First-principles data

monoclinic VSn3S4Te4 [C2, monoclinic] | DFT (r2SCAN) | net magnetic moment μ 0.1 μB per atom
trigonal Pu2O2S [P-3m1, trigonal], [0001] axis strained uniaxially by +1.6% | HSE12s | largest on-site spin moment 4.449 μ_B | E_strain 2.067 meV/atom | uniaxial stress σ (positive in tension) 2.224 GPa
hexagonal PtCu15 [P-6m2, hexagonal] | EAM (force field) | compression modulus 121 GPa
triclinic FeS6F2 [P-1, triclinic], ferromagnetic (100) sheets with alternating magnetization | DFT (LDA) | largest on-site spin moment 3.527 μ_B
PbCdZn2Se4 [P3m1] | hybrid DFT (HSE06) | enthalpy of formation -0.7 eV per atom
BiTe [Fm-3m], +1.5% biaxial strain in the (001) plane | r2SCAN+D3(BJ) | volume per atom 34 A^3/atom; vs observed: unstrained BiTe (Fm-3m): volume 33.85 Å³/atom (diffraction)
In7P3As3Sb [Imm2] | MACE-MPA-0 (machine-learned potential) | enthalpy of formation -0.2 eV per atom
rhombohedral SrTiH4 [R-3m, rhombohedral], under an applied pressure of 4 GPa | hybrid DFT (HSE06) | volume per atom 10 A^3/atom
tetragonal MnFeZrGe2 [I-4m2, tetragonal], biaxially strained by +1% in the (110) plane | DFT (PBEsol) | net magnetic moment μ 0.7 μB per atom
rhombohedral Ba2TlNbO6 [R-3, rhombohedral] | revTPSS (remark: doubtful: it includes the strain energy of another functional's geometry) | enthalpy of formation -2.4 eV per atom
monoclinic MnAg2 [C2/m, monoclinic] | DFT (PBEsol) | shortest Ag–neighbor distance in the first coordination shell 2.774 Å | longest Ag–X distance (X = first-shell neighbor) 2.902 Å
tetragonal Ni4BiSn2Sb [I4/mmm, tetragonal] | DFT (LDA) | density of states within about 0.2 eV of the Fermi energy 0.660 states/eV per atom